First-principles data

With PET-OMAD-S (machine-learned potential), we obtain for CsGaSe3 (space group P21/c) an energy of formation of -0.8 eV/atom.
With DFT (PBE), we obtain for the (111) surface of Al2Ti (space group Fm-3m) (10.7 Å film) (remark: doubtful: the cells may differ in a second way, such as a distortion that only some of them made, so their differences needn't come from the stated change) a work function of 3.3 eV.
With MACE-MPA-0 (machine-learned potential), we obtain for antimony incorporated on the selenium sublattice (Sb_Se) (next to 3 Hg and 1 Zn) in HgZnSe2 (space group P3m1) (1 in 16) a substitution energy of 1.4 eV.
Calculations on Sn3SiSSe7 (space group P1) with DFT (PBEsol) yield a calculated band gap of 1.6 eV.
With PET-MAD-S 1.6+D3(BJ) (machine-learned potential), we obtain for InSe (space group R3m) a volume of 29 Å³/atom.
Calculations on the HfZrO4(100) surface (space group Pmmn) (5.4 Å film) with DFT (PBE) yield an electron affinity of 2.2 eV.
With DFT (PBEsol), we obtain for a neutral tellurium vacancy defect (v_Te) in InAlCTe (space group R3m) (28-atom cell) a mean outward shift of the defect site's first shell of neighbours of -0.171 Å and a largest shift of a host atom of 0.370 Å.
Calculations on the (11-20) surface of CSi3 (space group R3m) (9.9 Å film) with DFT (PBE) yield a density of states within about 0.2 eV of the Fermi level of 0.296 states/eV per atom.
With DFT (LDA), we obtain for a sheet of Mo2SSe3 (space group Pmn21) (2 layers) (remark: doubtful) an electron affinity of 4.7 eV.
Calculations on the (010) surface of BaZn2As2 (space group Pnma) (4.2 Å film) with PET-OMat-S (machine-learned potential) yield a surface energy of 0.5 J/m2.
With DFT (PBEsol), we obtain for Na3LiNb4N8 (space group R-3m) a mean electron mass of 0.59 m_e.
With PET-OMat-S (machine-learned potential), we obtain for substitutional manganese (Mn_Ag) in Ag (1 in 27) a substitution energy of 0.6 eV.
With DFT (PBE), we obtain for iridium incorporated on the platinum sublattice (Ir_Pt) (4-fold site) in LaPt2GeSi (space group P4/nmm) (25% Ir) a lattice constant a of 4.276 Å, a lattice constant c of 10.30 Å, a mean distance from the doped site to its 4 nearest neighbours of 2.563 Å and a change in volume per atom of -1.590 %.
Calculations on the (11-20) surface of CdHgS2 (space group R3m) (4.1 Å film) with HSE06@PBE yield an electron affinity of 3.8 eV.
Calculations on Fe3PtPd2 (space group P4/mmm) with DFT (PBE) yield a lowest optical phonon at the zone centre (negative if imaginary) of 69.32 cm⁻¹.
Calculations on TaNbN (space group P3m1) with DFT (PBEsol) yield a lowest optical phonon at the zone centre (negative if imaginary) of 134.7 cm⁻¹.
With RPBE, we obtain for the WC-type TaC(11-20) surface (space group P-6m2) (9.1 Å film) a calculated band gap of 0.0 eV.
With AM05, we obtain for WMoTe4 (space group Cm) (remark: doubtful) a mean electron mass of 0.46 m_e.
Calculations on the hexagonal WN(11-20) surface (space group P-6m2) (7.2 Å film) with DFT (PBE) yield a density of states within about 0.2 eV of the Fermi level of 0.645 states/eV per atom.
Calculations on the (001) surface of Nb2W3Mo2 (space group C2/m) (14.0 Å film) with DFT (r2SCAN) yield a density of states within about 0.2 eV of the Fermi level of 0.671 states/eV per atom.
With DFT (PBEsol), we obtain for tin incorporated on the hafnium sublattice (Sn_Hf) in tetragonal HfO2 (under +0.75% of biaxial strain in the (001) plane, 1 in 8) (remark: doubtful: it includes the strain energy of another functional's geometry) a substitution energy of 5.6 eV.
Calculations on the Sn2Si3C2Ge3(11-20) surface (space group R3m) (3.7 Å film) with DFT (r2SCAN) yield an ionization energy of 4.6 eV.
Calculations on Cu2MnSnS4 (space group Fmm2) with DFT (PBE) yield a density of states within about 0.4 eV of the Fermi level of 0.170 states/eV per atom, a spin polarisation near the Fermi level of 13.29 % and a largest spin moment on one atom of 3.935 μB. In the lab, Cu2MnSnS4 (I-42m) shows an ordered moment of 4.28 μB (single crystal, for Mn, 2 K, single-crystal neutron diffraction).
With DFT (r2SCAN), we obtain for YTh3P7Cl (space group Pm) (middle pair) a shortest distance between the two Cl atoms of 3.921 Å.